DFT results

1. C5 N1 Nb2 Ta2 V2 (space group #6), ε_biax = -1% in the (001) plane: DFT (PBEsol) volume 10.8 Å³/atom
2. CdZn4Se5 (space group I-4m2), -3% biaxial strain in the (100) plane: PBE+D3 volume 23.2 Å³/atom
3. rutile WO2 (space group P42/mnm): PBE+D3(BJ) volume 11.2 Å³/atom [lab value: WO2 (P21/c): volume 11.09 Å³/atom (diffraction)]
4. Cd1 Hg4 In1 Sr2 (space group #166), +0.8% uniaxial strain parallel to [1-100]: DFT (PBEsol) volume 25.4 Å³/atom
5. C1 Hf5 N4 (space group #166): DFT (PBEsol) volume 11.6 Å³/atom
6. BN (boron nitride) (space group #187), ε_biax = +0.8% in the (0001) plane: rev-vdW-DF2 volume 9.0 Å³/atom [lab value: unstrained BN (F-43m): volume 5.91 Å³/atom (diffraction)]
7. Ge4 Ni3 Pt1 (space group #65): PET-OMat-S (machine-learned potential) volume 14.0 Å³/atom
8. Cs2Se (cesium selenide) (space group #194): PET-MAD-S 1.6 (machine-learned potential) volume 41.0 Å³/atom